crystal & symmetry & theory & volume [Å³/atom] & measured \\
\hline
tetragonal Ge$_{2}$O$_{7}$Tb$_{2}$ & - & r2SCAN & 13.2 & volume = 13.32 Å³/atom (diffraction) \\
O$_{8}$RbScSe$_{2}$ & P$\bar{3}$, trigonal & r2SCAN & 16.5 & - \\
α-Cl$_{6}$W & - & r2SCAN+rVV10 & 25.1 & volume = 25.50 Å³/atom (diffraction) \\
Cd$_{3}$In$_{2}$Se$_{6}$ & R3, rhombohedral & r2SCAN+rVV10 & 28.8 & - \\
Sc$_{3}$Se$_{2}$Si & Immm, orthorhombic & r2SCAN & 20.5 & - \\
Br$_{5}$CsK$_{4}$ & Immm, orthorhombic & r2SCAN+rVV10 & 37.5 & - \\
AgAs$_{4}$Ca$_{2}$Pd$_{3}$ & P$\bar{4}$m2, tetragonal & r2SCAN & 19.6 & - \\
Ca2Al(OH)6Br·2H2O & P-1 & r2SCAN+rVV10 & 10.3 & - \\
Cl$_{8}$K$_{2}$NpSr & P2/m, monoclinic & r2SCAN+rVV10 & 28.2 & - \\
CdCu$_{3}$Fe$_{4}$O$_{12}$ & Im$\bar{3}$, cubic & r2SCAN+U & 9.9 & - \\
Ac$_{2}$NdRb$_{3}$Te$_{6}$ & C2/m, monoclinic & r2SCAN+rVV10 & 41.6 & - \\
Cu$_{3}$PdZr$_{4}$ & Pmm2, orthorhombic & r2SCAN & 17.9 & - \\
Ba$_{2}$NiP$_{3}$ & P2$_{1}$/c, monoclinic & r2SCAN & 24.1 & - \\
AcAlO$_{6}$Se & P312, trigonal & r2SCAN & 12.6 & - \\
C14H13NO5 & P-1 & r2SCAN+rVV10 & 9.1 & - \\
NbCo3 & R-3m & r2SCAN & 11.9 & - \\